DFT results

[r²SCAN] tetragonal tetraberyllium boride (P4/nmm): shear modulus of a randomly oriented polycrystal = 160 GPa, isotropic Young's modulus = 348 GPa, orientation-averaged Poisson's ratio = 0.0869, c11 = 385 GPa, c12 = -16.5 GPa, c13 = 50.4 GPa; vs experimental value: shear modulus = 135 GPa (ceramic, contains BeO and BeB2 impurities and some porosity), Poisson's ratio = 0.094 (ceramic, 1.5% voids)
[r²SCANh] BN (F-43m): shear modulus of a randomly oriented polycrystal = 412 GPa, isotropic Young's modulus = 921 GPa, orientation-averaged Poisson's ratio = 0.117, c11 = 841 GPa, c12 = 181 GPa, c13 = 181 GPa; vs experimental value: shear modulus = 409 GPa (cubic), Young's modulus = 850 GPa (cubic, polycrystal, bulk, 100 nm indent depth, nanoindentation), Poisson's ratio = 0.15 (cubic), C11 = 820 GPa, C12 = 190 GPa (cubic, 298 K)